With DFT-r2SCAN, we obtain for C replacing O in rutile-type IrO₂ (6.25% C doping) a lattice constant a of 4.506 Å, a lattice constant c of 3.162 Å, a mean distance from the doped site to its 3 nearest neighbours of 1.917 Å and a change in volume per atom of 0.857 %.
With DFT-r2SCAN, we obtain for In replacing Pd in tetragonal Ni₃PdCa₂As₄ (P-4m2) (1 in every 4 substituted) a lattice constant a of 4.184 Å, a lattice constant c of 9.761 Å, a mean distance from the doped site to its 4 nearest neighbours of 2.629 Å and a change in volume per atom of 1.536 %.
With DFT-PBEsol, we obtain for Fe replacing Cu (4-fold site) in orthorhombic Al₄Cu₃PdLa₂ (C222) (1 in every 9 substituted) a lattice constant a of 6.083 Å, a lattice constant b of 6.002 Å, a lattice constant c of 10.04 Å, a mean distance from the doped site to its 4 nearest neighbours of 2.458 Å and a change in volume per atom of -0.659 %.
With DFT-HSE06, we obtain for Ga replacing Al in cubic AlF₃ (Pm-3m) (1 in every 16 substituted) a lattice constant a of 3.612 Å, a mean distance from the doped site to its 6 nearest neighbours of 1.864 Å and a change in volume per atom of 0.939 %.
With DFT-HSE06, we obtain for rhombohedral Zn₂RbBO₃Br₂ (R32) a lattice constant a of 4.994 Å and a lattice constant c of 29.80 Å. In the lab, it shows a = 4.982, c = 29.2 Å (single crystal, 293 K, single-crystal X-ray diffraction).
Calculations on Al replacing Cd (site 2 of 3) in monoclinic Cd₃Mg₃SSe₅ (Cm) (1 in every 9 substituted) with DFT-r2SCAN yield a lattice constant a of 15.56 Å, a lattice constant b of 4.257 Å, a lattice constant c of 10.07 Å, a mean distance from the doped site to its 4 nearest neighbours of 2.429 Å and a change in volume per atom of -0.364 %.
Calculations on Zr replacing Fe in CuAl2-type FeGe₂ (1 in every 8 substituted) with DFT-PBEsol yield a lattice constant a of 5.898 Å, a lattice constant c of 5.018 Å, a mean distance from the doped site to its 10 nearest neighbours of 2.688 Å and a change in volume per atom of 6.103 %.
Calculations on Cd replacing Zn (site 2 of 4) in triclinic Zn₄Hg₂S₃Se₃ (P1) (1 in every 8 substituted) with DFT-r2SCAN yield a lattice constant a of 4.030 Å, a lattice constant b of 6.654 Å, a lattice constant c of 10.74 Å, a mean distance from the doped site to its 4 nearest neighbours of 2.582 Å and a change in volume per atom of 2.188 %.
Calculations on Zr replacing Ti in trigonal In₂V₃TiC₂ (P3m1) (1 in every 4 substituted) with DFT-PBEsol yield a lattice constant a of 3.019 Å, a lattice constant c of 13.72 Å, a mean distance from the doped site to its 3 nearest neighbours of 2.207 Å and a change in volume per atom of 1.576 %.
Calculations on Fe replacing Ni in cubic NiPt₇ (Fm-3m) (1 in every 4 substituted) with DFT-r2SCAN yield a lattice constant a of 7.809 Å, a mean distance from the doped site to its 12 nearest neighbours of 2.754 Å and a change in volume per atom of 0.309 %.
With DFT-r2SCAN, we obtain for Bi replacing Te (next to 1 Ag and 2 In) in tetragonal AlIn₄AgTe₈ (P-42m) (1 in every 16 substituted) a lattice constant a of 6.268 Å, a lattice constant c of 12.58 Å, a mean distance from the doped site to its 3 nearest neighbours of 2.897 Å and a change in volume per atom of -0.158 %.
With r²SCAN+D3(BJ), we obtain for Br substituting for Se (site 2 of 2) in 4Hb-TaSe2 (P63/mmc) (1 in 32) a lattice constant a of 3.465 Å, a lattice constant c of 25.33 Å and a change in volume per atom of 0.415 %.
With DFT-r2SCAN, we obtain for fluorite-type PtAl2 (Fm-3m) a lattice constant a of 5.904 Å. Experiment gives it a = 5.92 Å (cF12).
Calculations on hexagonal GaSe (P-6m2) with r²SCAN+D3(BJ) yield a lattice constant a of 3.757 Å and a lattice constant c of 16.06 Å. Measurements on it find a = 3.755 Å (ε).
With DFT-r2SCAN, we obtain for tetragonal BiLa₂Te (I4₁/amd) a lattice constant a of 6.578 Å, a lattice constant c of 13.17 Å, a density of 7.162 g/cm³, a mean distance to the nearest neighbour of 3.280 Å and a shortest distance between two atoms of 3.277 Å.
With r²SCAN+rVV10, we obtain for Pt replacing Mo in ε-MoO₃ (12.5% Pt doping) a lattice constant a of 3.835 Å, a lattice constant b of 3.726 Å, a lattice constant c of 7.060 Å, a mean distance from the doped site to its 4 nearest neighbours of 1.908 Å and a change in volume per atom of -0.968 %.
With DFT-r2SCAN, we obtain for trigonal BiIr₂O₆ (P-31m) (remark: not the ground state) a lattice constant a of 5.277 Å, a lattice constant c of 4.781 Å, a density of 9.929 g/cm³, a mean distance to the nearest neighbour of 2.021 Å and a mean distance from Bi to its 6 nearest neighbours of 2.354 Å.
With DFT-HSE06, we obtain for orthorhombic ReCs₃O₄ (Imm2) a lattice constant a of 6.653 Å, a lattice constant b of 9.522 Å and a lattice constant c of 6.440 Å.
Calculations on V substituting for Ta in Ba2LaTaO6 (C2/m) (1 in 4) with DFT-HSE06 yield a lattice constant a of 10.46 Å, a lattice constant b of 6.053 Å, a lattice constant c of 6.114 Å, a mean distance from the doped site to its 6 nearest neighbours of 1.899 Å and a change in volume per atom of -1.674 %.
With DFT-r2SCAN, we obtain for Si replacing Al (site 2 of 2) in rhombohedral ordered In₀.₆Al₀.₄Sb (R3m) (1 in every 8 substituted) a lattice constant a of 4.536 Å, a lattice constant c of 55.34 Å, a mean distance from the doped site to its 4 nearest neighbours of 2.702 Å and a change in volume per atom of 0.208 %.
With DFT-PBEsol, we obtain for monoclinic Fe₄Mn₃ (C2/m) a lattice constant a of 16.12 Å, a lattice constant b of 3.914 Å, a lattice constant c of 2.386 Å, a density of 8.617 g/cm³, a mean distance to the nearest neighbour of 2.386 Å and a β of the conventional cell of 96.26 °.
With DFT-r2SCAN, we obtain for Cu substituting for Si in La4Si2Sb (I-42d) (1 in 8) a lattice constant a of 9.509 Å, a lattice constant c of 9.373 Å, a mean distance from the doped site to its 8 nearest neighbours of 3.277 Å and a change in volume per atom of -0.371 %.
Calculations on Nb replacing Hf in hexagonal Zr₃Hf₂Sb₃ (P6₃/mcm) (1 in every 8 substituted) with DFT-r2SCAN yield a lattice constant a of 8.437 Å, a lattice constant c of 5.727 Å, a mean distance from the doped site to its 8 nearest neighbours of 2.929 Å and a change in volume per atom of -0.591 %.
With r²SCAN+rVV10, we obtain for monoclinic W₄NbS₈Se₂ (Cm) a lattice constant a of 27.26 Å, a lattice constant b of 3.239 Å, a lattice constant c of 6.491 Å, a density of 7.318 g/cm³, a mean distance to the nearest neighbour of 2.424 Å and a β of the conventional cell of 100.2 °.
Calculations on W substituting for V in VCo3 (Pm-3m) (1 in 8) with DFT-r2SCAN yield a lattice constant a of 3.487 Å, a mean distance from the doped site to its 12 nearest neighbours of 2.490 Å and a change in volume per atom of 0.966 %.
With DFT-r2SCAN, we obtain for Cu replacing Au (site 1 of 3) in tetragonal Ga₃Au₄MgCa₂ (P-4m2) (1 in every 16 substituted) a lattice constant a of 4.325 Å, a lattice constant c of 10.97 Å, a mean distance from the doped site to its 4 nearest neighbours of 2.486 Å and a change in volume per atom of -0.938 %.
Calculations on Mg replacing Cu (site 2 of 2) in famatinite Cu₃SbS₄ (I-42m) (1 in every 12 substituted) with DFT-r2SCAN yield a lattice constant a of 5.419 Å, a lattice constant c of 10.80 Å, a mean distance from the doped site to its 4 nearest neighbours of 2.440 Å and a change in volume per atom of 2.346 %.
Calculations on Sn replacing Ca in rhombohedral MnCaF₆ (R-3) (1 in every 4 substituted) with DFT-r2SCAN yield a lattice constant a of 5.240 Å, a lattice constant c of 14.21 Å, a mean distance from the doped site to its 6 nearest neighbours of 1.981 Å and a change in volume per atom of 1.817 %.
With DFT-r2SCAN, we obtain for rhombohedral ZnNiPdBa (R3m) a lattice constant a of 4.351 Å, a lattice constant c of 16.33 Å, a density of 6.843 g/cm³, a mean distance to the nearest neighbour of 2.640 Å and a shortest distance between two atoms of 2.521 Å.
Calculations on Mg2Au3Ag4 (C2/m) with DFT-PBEsol yield a lattice constant a of 9.233 Å, a lattice constant b of 4.075 Å, a lattice constant c of 8.582 Å, a density of 11.72 g/cm³, a mean distance to the nearest neighbour of 2.835 Å and a β of the conventional cell of 109.9 °.
With DFT-PBEsol, we obtain for CaMnSb2 (P4/nmm) (remark: not the ground state) a lattice constant a of 4.291 Å, a lattice constant c of 10.23 Å, a density of 5.971 g/cm³, a mean distance to the nearest neighbour of 2.884 Å and a shortest distance between two atoms of 2.633 Å. Experimentally, CaMnSb2 (SrZnSb2 type, Pnma) has a density of 5.43 g/cm³ (single crystal, X-ray density, X-ray diffraction).
Calculations on a (001) surface slab of HfGe (~10 Å thick) with DFT-PBEsol yield a lattice constant a of 3.717 Å, a lattice constant b of 9.973 Å, a mean distance to the nearest neighbour of 2.630 Å and a height between the outermost atoms of 7.993 Å.